First-principles data

Crystal; Symmetry; System; Method; Remark; Result; lab value
zincblende tungsten mononitride; -; at 8 gigapascals; PBE; -; "density of states within about 0.2 eV of the Fermi energy 0.898 states/eV per atom; Fermi velocity averaged over the Fermi surface 4.909 10⁵ m/s; H − H(WC-type) 405.1 meV/atom"; -
hexagonal close-packed cadmium metal; -; -; PBEsol; -; "density of states within about 0.2 eV of the Fermi energy 0.220 states/eV per atom; Fermi velocity averaged over the Fermi surface 14.20 10⁵ m/s"; -
O6 Re1 Tc1; P4/mmm, No. 123; -; LAK; -; density of states within about 0.2 eV of the Fermi energy 0.252 states/eV per atom; -
Heusler Co2MnSi; -; -; AM05; -; "density of states within about 0.2 eV of the Fermi energy 0.319 states/eV per atom; Fermi velocity averaged over the Fermi surface 4.901 10⁵ m/s; spin polarization around the Fermi energy 88.13 %; maximum local spin moment 2.958 μB"; ordered moment 3.6 μB (L21, for Mn)
C1 N1 Zr2; R-3m, No. 166; +1.5% (0001) biaxial strain, out-of-plane dimension fixed; PBE+SOC; -; "density of states within about 0.2 eV of the Fermi energy 0.255 states/eV per atom; Fermi velocity averaged over the Fermi surface 7.920 10⁵ m/s"; -
SrNb2C2; P2/m; -1% biaxial strain in the (010) plane; r2SCAN; -; "density of states within about 0.2 eV of the Fermi energy 0.424 states/eV per atom; energy relative to the unstrained structure 3.301 meV/atom; mean in-plane stress σ_∥ (positive = tensile) -3.078 GPa"; -
Pt1 Se4 V1; P2/m, No. 10; -; LDA; -; "density of states within about 0.2 eV of the Fermi energy 0.535 states/eV per atom; spin polarization around the Fermi energy 59.52 %; maximum local spin moment 1.172 μB"; -
Cd1 I1 N1 Zn1; R3m, No. 160; with the lattice vectors of MgZnNI; PBE; -; density of states within about 0.2 eV of the Fermi energy 0.124 states/eV per atom; -
ordered Ta0.5Nb0.5P; P4/mmm, No. 123; -; r2SCAN; doubtful; "density of states within about 0.2 eV of the Fermi energy 0.677 states/eV per atom; Fermi velocity averaged over the Fermi surface 6.591 10⁵ m/s"; -
Bi1 Ca1 Hg1; F-43m, No. 216; with the lattice vectors of CaAuBi; PBE+D3; -; "density of states within about 0.2 eV of the Fermi energy 0.593 states/eV per atom; Fermi velocity averaged over the Fermi surface 5.663 10⁵ m/s"; -
Hf1 O4 W1; P4/mmm, No. 123; under uniaxial strain of +0.75% in the [001] direction; WC; -; density of states within about 0.2 eV of the Fermi energy 0.728 states/eV per atom; -
Ag1 Fe2 In1 Te4; I-42m, No. 121; -; PBEsol; -; "density of states within about 0.2 eV of the Fermi energy 0.890 states/eV per atom; maximum local spin moment 2.802 μB"; -
Ca1 Cu2 Ge2; I4/mmm, No. 139; -; r2SCAN; -; density of states within about 0.2 eV of the Fermi energy 0.290 states/eV per atom; -
Ni3 Pb1 S2 Sn1; R-3m, No. 166; (0001) biaxial strain, ε = +1.2%; RPBE; -; "density of states within about 0.2 eV of the Fermi energy 0.498 states/eV per atom; energy relative to the unstrained structure 1.151 meV/atom; mean in-plane stress σ_∥ (positive = tensile) 0.906 GPa"; -
Ni; Fm-3m; -; PW91; -; "density of states within about 0.2 eV of the Fermi energy 1.685 states/eV per atom; Fermi velocity averaged over the Fermi surface 2.790 10⁵ m/s; spin polarization around the Fermi energy -79.07 %; maximum local spin moment 0.628 μB"; ordered moment 0.6 μB (for Ni, reduced to saturation at 0 K)
N4 Ta1 W3; Pmm2, No. 25; -; rSCAN; -; density of states within about 0.2 eV of the Fermi energy 0.423 states/eV per atom; -